Computed values

[GGA-PBEsol] chalcopyrite copper gallium ditelluride: modulus of rigidity (Hill average) = 26.63 GPa, Young's modulus (Voigt–Reuss–Hill average) = 69.13 GPa, elastic tensor component C11 = 80.14 GPa, elastic tensor component C12 = 45.90 GPa, elastic tensor component C13 = 45.41 GPa [experiment: Young's modulus 60.4 GPa (chalcopyrite, ultrasound)]
[r²SCAN] VWN2 (P-3m1): electronic DOS in a window of about ±0.2 eV centered on the Fermi energy = 0.472 states/eV per atom, average Fermi velocity = 5.109 10⁵ m/s
[GGA-PBE] CuO (copper monoxide) (P4_2/mmc), +3% (001) biaxial strain, out-of-plane dimension fixed (remark: doubtful): mean in-plane stress (negative in compression) = 7.105 GPa
[revPBE] 3C-carborundum (remark: without LO-TO splitting): highest-frequency Γ mode without LO–TO splitting = 763 cm^-1 [experiment: highest zone-centre phonon 797.5 cm⁻¹ (3C (zinc blende), 292 K, FTIR reflectance)]